Computed values

[r2SCAN] Ni2In-type MnCoGe, +0.8% (10-10) biaxial strain: density of states within about 0.2 eV of the Fermi energy = 0.385 states/eV per atom, spin polarisation in the vicinity of the Fermi level = -0.27 %, largest single-site spin moment (m_max) = 3.681 Bohr magnetons, strain energy per atom = 1.200 meV/atom, mean in-plane normal stress in the tension-positive convention = 1.912 GPa [experiment: MnCoGe (hexagonal Ni2In-type, P63/mmc): ordered moment 2.4 μB (for Mn, NMR)]
[PBEsol] VRu3B (vanadium ruthenium boride) in Pm-3m, No. 221: density of states within about 0.2 eV of the Fermi energy = 0.508 states/eV per atom, GH = 179.3 GPa, Hill Young's modulus EH = 442.8 GPa, elastic stiffness constant C11 = 612.8 GPa, elastic stiffness constant C12 = 111.1 GPa, elastic stiffness constant C44 = 142.8 GPa
[HSE06] Ti3Te in Pm-3m: density of states within about 0.2 eV of the Fermi energy = 0.861 states/eV per atom, ⟨vF⟩ = 2.901 10⁵ m/s
[BLYP] intermetallic Sc3Zn2Ga in P-3m1, No. 164, -0.8% (0001) biaxial strain: density of states within about 0.2 eV of the Fermi energy = 0.823 states/eV per atom
[r2SCAN+SOC] CaMn2Si2N in I4/mmm, No. 139 (remark: not the ground state): density of states within about 0.2 eV of the Fermi energy = 0.526 states/eV per atom, largest single-site spin moment (m_max) = 2.607 Bohr magnetons, magnitude of the largest atomic orbital magnetic moment = 0.010 Bohr magnetons
[r2SCAN] TaNbGe (tantalum niobium germanide) in Fmmm, No. 69, uniaxially strained by +1% along [001]: density of states within about 0.2 eV of the Fermi energy = 0.625 states/eV per atom, strain energy per atom = 1.377 meV/atom, longitudinal stress in uniaxial tension (+) or compression (−) = 2.558 GPa
[HSE06] NiZnAl in Pmmm: density of states within about 0.2 eV of the Fermi energy = 0.271 states/eV per atom, ⟨vF⟩ = 9.821 10⁵ m/s
[LDA] intermetallic Hf2InGa in Amm2, No. 38: density of states within about 0.2 eV of the Fermi energy = 0.577 states/eV per atom, ⟨vF⟩ = 5.369 10⁵ m/s
[r2SCAN] intermetallic PdIn2SnBi in P3m1, No. 156, using the CuIn2SnBi cell parameters: density of states within about 0.2 eV of the Fermi energy = 0.422 states/eV per atom
[HSE06] intermetallic Sc3NiZn2 in P4/mmm, No. 123: density of states within about 0.2 eV of the Fermi energy = 0.462 states/eV per atom
[r2SCAN+SOC] HgRhF6 (mercury rhodium fluoride) in R-3, No. 148: density of states within about 0.2 eV of the Fermi energy = 0.588 states/eV per atom, largest single-site spin moment (m_max) = 0.632 Bohr magnetons, magnitude of the largest atomic orbital magnetic moment = 0.335 Bohr magnetons
[SOGGA11] W2SiP in P4mm: density of states within about 0.2 eV of the Fermi energy = 0.290 states/eV per atom, ⟨vF⟩ = 5.854 10⁵ m/s
[PBEsol] intermetallic ScCu4ZnAl2 in P4/mmm, No. 123, using the TiCu4ZnAl2 cell parameters: density of states within about 0.2 eV of the Fermi energy = 0.372 states/eV per atom
[PBEsol] ZrPtGe2 (zirconium platinum germanide) in P4/nmm, No. 129: density of states within about 0.2 eV of the Fermi energy = 0.490 states/eV per atom, GH = 78.91 GPa, Hill Young's modulus EH = 200.1 GPa, elastic stiffness constant C11 = 228.0 GPa, elastic stiffness constant C12 = 128.2 GPa, elastic stiffness constant C13 = 94.34 GPa
[rVV10+SOC] Ti3S3Se2Te in P3m1, No. 156: density of states within about 0.2 eV of the Fermi energy = 0.715 states/eV per atom
[PBEsol] Nb3MoAl2C2 (niobium molybdenum aluminum carbide) in P3m1, No. 156: density of states within about 0.2 eV of the Fermi energy = 0.383 states/eV per atom, GH = 122.6 GPa, Hill Young's modulus EH = 301.9 GPa, elastic stiffness constant C11 = 333.0 GPa, elastic stiffness constant C12 = 88.38 GPa, elastic stiffness constant C13 = 134.7 GPa
[vdW-DF2] intermetallic ScIr2In in P4/mmm, No. 123: density of states within about 0.2 eV of the Fermi energy = 0.242 states/eV per atom, ⟨vF⟩ = 5.405 10⁵ m/s
[LDA] CaAg3Ga2 in P6/mmm: density of states within about 0.2 eV of the Fermi energy = 0.417 states/eV per atom
[HSEsol+SOC] intermetallic AuPd in P3m1, No. 156: density of states within about 0.2 eV of the Fermi energy = 0.547 states/eV per atom, ⟨vF⟩ = 5.147 10⁵ m/s
[PBEsol] Cs3AgTe (cesium silver telluride) in P63/m, No. 176, under uniaxial strain of -1.5% in the [0001] direction, other dimensions fixed (remark: doubtful): density of states within about 0.2 eV of the Fermi energy = 0.365 states/eV per atom
[rSCAN] intermetallic LaIr in P63/mmc, No. 194: density of states within about 0.2 eV of the Fermi energy = 0.351 states/eV per atom, ⟨vF⟩ = 4.864 10⁵ m/s
[SOGGA] intermetallic ZnRuGa in Pmmm, No. 47, using the MgRuGa cell parameters: density of states within about 0.2 eV of the Fermi energy = 0.545 states/eV per atom, ⟨vF⟩ = 5.236 10⁵ m/s, ħω_p (directional average) = 5.474 eV, (ρλ)_avg over directions = 11.45 10⁻¹⁶ Ω m²
[PBEsol] KRuO3 (potassium ruthenium oxide) in P4/mmm, No. 123: density of states within about 0.2 eV of the Fermi energy = 0.753 states/eV per atom, ħω_p (directional average) = 5.190 eV, ħω_p,ab = 5.202 eV, unscreened plasma frequency along c = 5.166 eV, (ρλ)_avg over directions = 7.641 10⁻¹⁶ Ω m², ab-plane ρ × λ = 7.653 10⁻¹⁶ Ω m²
[PBEsol] MoP2 (molybdenum phosphide) in Cmc21, No. 36, +1% (100) biaxial strain: density of states within about 0.2 eV of the Fermi energy = 0.164 states/eV per atom, strain energy per atom = 3.695 meV/atom, mean in-plane normal stress in the tension-positive convention = 4.065 GPa